{"compound": "RbFeMo2O8", "space_group": "P-3m1", "method": "HSE06+D3", "remark": "D3 may have made this false", "formation enthalpy [eV atom⁻¹]": -1.92}
{"compound": "1:2 ordered perovskite Ta2MgBa3O9", "method": "PBE", "formation enthalpy [eV atom⁻¹]": -3.01}
{"compound": "TiCo2Si", "space_group": "Fm-3m, No. 225", "method": "vdW-DF-cx", "formation enthalpy [eV atom⁻¹]": -0.70, "experiment": "formation enthalpy -245.6 kJ/mol (powder, 298 K, high-temperature direct synthesis calorimetry)"}
{"compound": "D022 Al3V", "method": "PBEsol", "formation enthalpy [eV atom⁻¹]": -0.28, "experiment": "formation enthalpy -111 kJ/mol (at 298 K, by calorimetry)"}
{"compound": "AuTeI", "space_group": "P21/c, No. 14", "method": "SCAN", "formation enthalpy [eV atom⁻¹]": -0.22}
{"compound": "RuO2", "space_group": "P42/mnm, No. 136", "method": "vdW-DF-cx", "formation enthalpy [eV atom⁻¹]": -1.13, "experiment": "formation enthalpy -72.8 kcal/mol (298 K)"}
{"compound": "DyCuGe", "space_group": "P63mc", "method": "RPBE", "formation enthalpy [eV atom⁻¹]": -0.67}
{"compound": "Al2Fe3Si3O12 garnet", "method": "r²SCAN", "formation enthalpy [eV atom⁻¹]": -2.56, "experiment": "formation enthalpy -5265.5 kJ/mol (almandine, 298.15 K)"}
{"compound": "AlNiY", "space_group": "P-62m, No. 189", "system": "based on the r2SCAN crystal structure", "method": "RPA", "formation enthalpy [eV atom⁻¹]": -0.62}
{"compound": "ZnBi2B2O7", "space_group": "Pba2, No. 32", "method": "LAK", "formation enthalpy [eV atom⁻¹]": -1.95}
{"compound": "CdMoTeO6", "space_group": "P-421m", "method": "LDA", "formation enthalpy [eV atom⁻¹]": -1.76}
{"compound": "CuN3", "space_group": "I41/a, No. 88", "method": "BEEF-vdW", "formation enthalpy [eV atom⁻¹]": 0.61, "experiment": "formation enthalpy 66.7 kcal/mol (298 K, azide)"}